Calculated properties

[PET-OMat-S+D3(BJ) (machine-learned potential)] 3R-MoS2 (space group R3m), sheared by +1.2% between the [1-100] and [0001] axes: E_strain = 0.119 meV per atom, σ_shear = 0.175 GPa
[r²SCAN] Mg4GaNbO8 (space group F-43m): E_form = -2.87 eV per atom
[r²SCAN] Cd2Mn2SeTe3 (space group P3m1), fixed Cd2Zn2SeTe3 cell: magnetic moment = 1.25 μB/atom
[PET-MAD-S 1.6 (machine-learned potential)] TiGe (space group P4/mmm): lowest zone-centre optic mode frequency (negative when imaginary) = 172.1 1/cm
[GFN1-xTB (tight binding)] In4Al4NAs7 (space group R3m), at 3 GPa: average volume per atom = 21.5 Å³/atom
[DFT-LDA] In3PSb2 (space group P3m1): average volume per atom = 30.9 Å³/atom
[r²SCAN] LiLu2RuO6 (space group P21/c), -0.8% axial strain in the [010] direction: magnetic moment = 0.30 μB/atom
[r²SCAN+rVV10] 2H-WSe2 (space group P63/mmc), at 3 GPa: average volume per atom = 19.6 Å³/atom [experiment: WSe2 (P63/mmc) at ambient pressure: volume 20.26 Å³/atom (diffraction)]
[optB88-vdW] InGa2P2As (space group I-4m2), +2.4% (001) biaxial strain: average volume per atom = 24.1 Å³/atom
[r²SCAN] Zr4Nb3 (space group I4/mmm), fixed Ta4Nb3 cell: N(E) within ~0.2 eV of E_F = 1.590 states/eV per atom
[rVV10] Zr3S2Te4 (space group P3m1): E_form = -1.12 eV per atom
[HSE03] Ti3AlC (space group Pm-3m), -1.2% biaxial strain in the (001) plane (remark: without LO-TO splitting): highest Γ-point phonon frequency = 752 1/cm
[GFN1-xTB (tight binding)] γ-Si3N4 (space group Fd-3m), +1.5% axial strain in the [111] direction: E_strain = 3.005 meV per atom, uniaxial normal stress (compression negative) = 7.082 GPa
[GGA-PBEsol] Zr2C (space group P42/mnm): N(E) within ~0.2 eV of E_F = 0.727 states/eV per atom, direction-averaged ω_p = 4.033 eV, Drude plasma frequency for light polarized in the basal plane = 3.924 eV, Drude plasma energy ħω_p along the c axis = 4.243 eV, (ρλ)_avg over directions = 12.28 10⁻¹⁶ Ω m², (ρλ)_ab = 12.74 10⁻¹⁶ Ω m²
[r²SCAN] HgRh2NiC (space group P4/mmm): theoretical energy gap = 0.00 eV
[HSE] Mg2HgZn2Te5 (space group R3m), at a pressure of 0.5 GPa: relative change in volume ΔV/V_0 = -1.178 %
[vdW-DF3-opt1] zinc blende InSb (space group F-43m), (111) in-plane biaxial strain of +4.5%, no out-of-plane cell relaxation: E_strain = 37.66 meV per atom, average in-plane stress (tensile positive) = 3.597 GPa
[HSE] Fe9Ge (space group C2/m), at 10 GPa: average volume per atom = 11.7 Å³/atom
[PET-OMat-S (machine-learned potential)] ordered GeS0.25Te0.75 (space group C2/m): E_form = -0.08 eV per atom
[HISS] Mg4LaCd (space group P4/mmm) (remark: doubtful): N(E) within ~0.2 eV of E_F = 0.406 states/eV per atom
[PBE0+SOC] RbIn4I5 (space group I4/m) (remark: without LO-TO splitting): highest Γ-point phonon frequency = 97 1/cm
[vdW-DF3-opt2] BeTe (space group F-43m), +0.5% axial strain in the [001] direction: E_strain = 0.038 meV per atom, uniaxial normal stress (compression negative) = 0.395 GPa
[r²SCAN] K2TeBr4I2 (space group I4/m): E_form = -1.19 eV per atom
[GGA-PBEsol] AlGeO3 (space group P-31m), at a pressure of 2.5 GPa: lowest zone-centre optic mode frequency (negative when imaginary) = 192.6 1/cm, average κ_L at room temperature = 43.05 W/m-K, lattice thermal conductivity perpendicular to the c axis at room temperature = 48.86 W/m-K, c-axis component of the lattice thermal conductivity tensor at room temperature = 31.45 W/m-K, average κ_L at room temperature (isotopically pure) = 44.63 W/m-K